With LDA, we obtain for Zr₅NiZn₄ (P4/mmm) (remark: doubtful: it includes the strain energy of another functional's geometry) an E_f of -0.29 eV per atom.
Calculations on a (110)-oriented surface of LiTaIrAl (F4̄3m) (15.1 Å film) with PET-MAD-S 1.6 (machine-learned potential) yield an E_surf of 1.94 J/m².
With GW (G0W0@r2SCAN), we obtain for ordered Na₀.₅Li₀.₅VSe₀.₂₅S₁.₇₅ (Cm) a calculated electronic band gap of 0.80 eV.
With HSEsol, we obtain for ErCuSi (P6₃/mmc) a DOS within ~0.4 eV of E_F of 0.265 states/eV per atom, a degree of spin polarisation around E_F of 20.42 % and a maximum local spin moment of 3.029 μB. Experimentally, ErCuSi (P63/mmc) has an ordered moment of 9.1 μB (for Er, neutron powder diffraction).
With r2SCAN, we obtain for the neutral V_S defect in CoS₂ (cobalt disulphide) (Pa3̄) (24-atom cell) an average outward displacement of the defect's nearest neighbors of 0.019 Å and a maximum displacement of a host atom from its unrelaxed position of 0.140 Å.
Calculations on a (101̄1)-oriented surface of Y₄Rh₂Au (R3̄m) (12.4 Å film) with r2SCAN yield an E_surf of 1.24 J/m².
Calculations on a (110)-oriented surface of TiPdZnAl (F4̄3m) (6.5 Å film) with r2SCAN yield an average nearest-neighbor distance of 2.585 Å, a film thickness t from the outermost nuclear positions of 5.163 Å and a shortest nearest-neighbor distance of 2.528 Å.
With HSE06, we obtain for the (010) surface of RbBr2Cl (Cm) (7.7 Å film) a calculated minimum vertical band gap of 3.152 eV.